With r2SCAN, we obtain for 193Ir Mössbauer spectroscopy of IrMn₅ (Amm2, orthorhombic) a quadrupole splitting ΔEQ of Ir of 1.75 mm/s, an EFG Vzz (Ir) of 11.3 ×10²¹ V/m² and an EFG asymmetry parameter η at the Ir site of 0.02.

Calculations on TiMn (Fd-3m) with r2SCAN yield an atomic volume of 16.1 A^3/atom.

With vdW-DF-cx, we obtain for alpha-GeTe (R3m) a bulk modulus K of 42 GPa. Experimentally, GeTe (R3m) has a bulk modulus of 38.7 GPa (rhombohedral, ceramic, 300 K, derived from ultrasonic sound velocities).

With r²SCAN + spin-orbit coupling, we obtain for BiCrP₂O₈ (P3̄m1, trigonal) a mL(Cr) with the spin axis along [−0.04 −0.08 1] of -0.027 Bohr magnetons.

With r²SCAN+U, we obtain for NiHgCuF₆ (P4₂nm, tetragonal) a magnitude of e²qQ/h at the Hg site of 144 MHz and a highest pure quadrupole resonance frequency of mercury of 80.8 MHz.

Calculations on NpZnLi₂F₈ (Cmmm, orthorhombic) with r2SCAN yield an atomic volume of 12.3 A^3/atom.

Calculations on AuLaSi₃ (I4mm, tetragonal) with r2SCAN yield an EFG Vzz (Au) of -6.74 ×10²¹ V/m² and an EFG asymmetry parameter η at the Au site of 0.00.

With r²SCAN+U, we obtain for AgNi(SO4)2 (P-1) (at 300 K) a heat-capacity-weighted phonon–phonon linewidth in per cent of frequency of 4.1.

Calculations on AuPt₈La₃ (R3m, rhombohedral) with r2SCAN yield an EFG Vzz (Au) of -3.80 ×10²¹ V/m², an EFG asymmetry parameter η at the Au site of 0.00, a magnitude of e²qQ/h at the Au site of 50.3 MHz and a highest pure quadrupole resonance frequency of gold of 25.2 MHz.

With r²SCAN+rVV10, we obtain for Y₂LaSb (Cmcm, orthorhombic) an EFG Vzz (Sb) of -6.41 ×10²¹ V/m², an EFG asymmetry parameter η at the Sb site of 0.21, a magnitude of e²qQ/h at the Sb site of 84.1 MHz and a highest pure quadrupole resonance frequency of antimony of 25.0 MHz.

With r2SCAN, we obtain for 193Ir Mössbauer spectroscopy of IrRb₂Cl₂F₄ (C2/m, monoclinic) a quadrupole splitting ΔEQ of Ir of -6.41 mm/s, an EFG Vzz (Ir) of -41.5 ×10²¹ V/m² and an EFG asymmetry parameter η at the Ir site of 0.11.

Calculations on the 193Ir Mössbauer spectrum of RhIrIn2 (P4/mmm) with r2SCAN yield a quadrupole splitting ΔEQ of Ir of -0.32 mm/s, an EFG Vzz (Ir) of -2.07 ×10²¹ V/m² and an EFG asymmetry parameter η at the Ir site of 0.00.

Calculations on VHfSe₄ (C2/m, monoclinic) with r²SCAN + spin-orbit coupling yield a magnetic anisotropy constant K of 0.28 MJ/m³ and an anisotropy energy E_ani of 0.24 meV per magnetic atom.

With r²SCAN with HSE06 band edges, we obtain for Hf_Ge in Hf₃GeO₈ (I4̄2m, tetragonal) (at the allowed chemical potentials that minimize its formation energy) (remark: further charges may be stable) an energy of defect formation with the Fermi level at the gap centre of 0.85 eV.

Calculations on MnCuFrF₆ (P1̄, triclinic) with r²SCAN+U yield an effective mass of electrons of 8.40 m₀.

With r²SCAN + spin-orbit coupling, we obtain for Al₅Fe₂La (Immm, orthorhombic) a μ_orb of La (spins ∥ a) of -0.006 Bohr magnetons, a μ_orb of Fe (spins ∥ a) of 0.059 Bohr magnetons and an iron orbital moment m_orb for S ∥ c of 0.053 Bohr magnetons.

Calculations on ordered AuSn₀.₅Ge₀.₅ (R3̄m, rhombohedral) with r2SCAN yield an EFG Vzz (Au) of 3.16 ×10²¹ V/m², an EFG asymmetry parameter η at the Au site of 0.08, a magnitude of e²qQ/h at the Au site of 41.7 MHz and a highest pure quadrupole resonance frequency of gold of 20.9 MHz.

With r2SCAN, we obtain for AlCa₂ (C2/m, monoclinic) a magnetization M of 0.02 μB/atom.

With r²SCAN+rVV10 with HSE06 band edges, we obtain for rhombohedral Bi₂Te₃ (0001) on a cubic SrTiO₃ (110) substrate a VBM of Bi₂Te₃ relative to SrTiO₃ of 1.83 eV and a CBM of Bi₂Te₃ relative to SrTiO₃ of -1.42 eV.

Calculations on the Ir (100)–1L GeSe interface with r²SCAN+rVV10 (remark: the sheet didn't stay whole) yield an interface distance d of 1.708 Å.

With r2SCAN, we obtain for CsZr2(AsO4)3 (R-3c) (at 300 K) a κL,c of 1.8 W/(m K).

With r2SCAN, we obtain for Ba2Mg5Zn4 (C2/m) an elastic constant C46 of -6.5 GPa.

With r²SCAN+rVV10 with HSE06 band edges, we obtain for Mn on Th's site in ThNI (P4/nmm) (in the growth that favours it most) (remark: further charges may be stable) an energy of defect formation with the Fermi level at the gap centre of 1.26 eV.

With r²SCAN+rVV10 and r²SCAN, we obtain for beta-GeS2 (P21/c) a polaron-renormalized electron effective mass of 1.1 m₀.

With r²SCAN+U, we obtain for EuI₂ (Pnma, orthorhombic) a paramagnetic Curie–Weiss temperature of 2.2 K. Measurements on EuI2 (monoclinic, P21/c) find a Curie-Weiss temperature of 5 K.

With r2SCAN, we obtain for CsTeF₆ (R3̄m, rhombohedral) an effective mass of electrons of 6.30 m₀.

With r2SCAN, we obtain for Ag₃IrY₄ (R3̄m, rhombohedral) an EFG Vzz (Ir) of 9.55 ×10²¹ V/m², an EFG asymmetry parameter η at the Ir site of 0.00, a magnitude of e²qQ/h at the Ir site of 189 MHz and a highest pure quadrupole resonance frequency of iridium of 94.3 MHz.

With r²SCAN+rVV10, we obtain for HgAg₂SiSe₄ (I4̄2m, tetragonal) an EFG Vzz (Hg) of 16.5 ×10²¹ V/m², an EFG asymmetry parameter η at the Hg site of 0.00, a magnitude of e²qQ/h at the Hg site of 155 MHz and a highest pure quadrupole resonance frequency of mercury of 77.4 MHz.

Calculations on TcAgO₄F (P1̄, triclinic) with r²SCAN+rVV10 shifted to the HSE06 gap yield a theoretical absorption onset relative to the band gap of 0.01 eV, an energy at which direct absorption first reaches 10 per micrometre of 2.06 eV, an absorption coefficient at 589 nm from direct transitions of 19 per μm and an ideal PCE at 0.5 μm absorber thickness (direct transitions only) of 24.5 %.

With r2SCAN, we obtain for the 193Ir Mössbauer spectrum of Hf2TiIr2In3 (Amm2) a quadrupole splitting ΔEQ of Ir of 2.97 mm/s, an EFG Vzz (Ir) of 19.1 ×10²¹ V/m² and an EFG asymmetry parameter η at the Ir site of 0.27.

Calculations on Ca2PtZn (P4/mmm) with r2SCAN yield an EFG Vzz (Pt) of -7.74 ×10²¹ V/m² and an EFG asymmetry parameter η at the Pt site of 0.01.

Calculations on Ba_Rb in LiRb₅O₂Te (P4/mmm, tetragonal) (4i, frac. coords. 0 0.5 0.26, growth conditions minimizing the defect's E_form) with r²SCAN+rVV10 with HSE06 band edges (remark: further charges may be stable) yield an energy of defect formation with the Fermi level at the gap centre of 0.15 eV.